GeSi₇ [I4̄2m]
functional: PBE
modulus of rigidity (G): 61 GPa
modulus of elasticity in tension: 147 GPa

palladium tetrafluoride [Cmmm]
functional: r2SCAN+rVV10
modulus of rigidity (G): 26 GPa
modulus of elasticity in tension: 66 GPa

rock salt lead(II) sulfide
functional: r2SCAN
modulus of rigidity (G): 32.1 GPa
modulus of elasticity in tension: 81 GPa
experiment: shear modulus = 27.9 GPa (isotropic average of measured elastic constants), Young's modulus = 71.5 GPa (galena)

SmMnB₂ [Pnma], nonmagnetic calculation
functional: r2SCAN
modulus of rigidity (G): 109 GPa
modulus of elasticity in tension: 270 GPa

FeTiTe [F4̄3m]
functional: r2SCAN
modulus of rigidity (G): 83 GPa
modulus of elasticity in tension: 212 GPa

La2ZnSb4 [P-4m2]
functional: r2SCAN
modulus of rigidity (G): 28 GPa
modulus of elasticity in tension: 72 GPa

LaOs₃B₂ [P6/mmm], nonmagnetic calculation
functional: r2SCAN
modulus of rigidity (G): 122 GPa
modulus of elasticity in tension: 317 GPa

barium oxide [P6̄m2]
functional: r2SCAN
modulus of rigidity (G): 20 GPa
modulus of elasticity in tension: 56 GPa
experiment: BaO (Fm-3m): shear modulus = 36.7 GPa

AcPaO₄ [C2/c], nonmagnetic calculation
functional: r2SCAN
modulus of rigidity (G): 47.7 GPa
modulus of elasticity in tension: 119 GPa

Mg₄GeSi [P4/mmm]
functional: r2SCAN
modulus of rigidity (G): 50.4 GPa
modulus of elasticity in tension: 117 GPa

Gd2Ta3N5 [P63/mmc]
functional: r2SCAN
modulus of rigidity (G): 172 GPa
modulus of elasticity in tension: 425 GPa

U₂VN₄ [I4/mmm], nonmagnetic calculation
functional: r2SCAN
modulus of rigidity (G): 125 GPa
modulus of elasticity in tension: 321 GPa

Mo3Ru3H5 [P3m1]
functional: r2SCAN
modulus of rigidity (G): 169 GPa
modulus of elasticity in tension: 426 GPa

NiGaGe [F4̄3m]
functional: r2SCAN
modulus of rigidity (G): 43 GPa
modulus of elasticity in tension: 116 GPa

ZrRu2Si2 [I4/mmm]
functional: r2SCAN
modulus of rigidity (G): 90.8 GPa
modulus of elasticity in tension: 237 GPa

LaHfTa2N5 [Cmcm]
functional: PBE
modulus of rigidity (G): 122.8 GPa
modulus of elasticity in tension: 312 GPa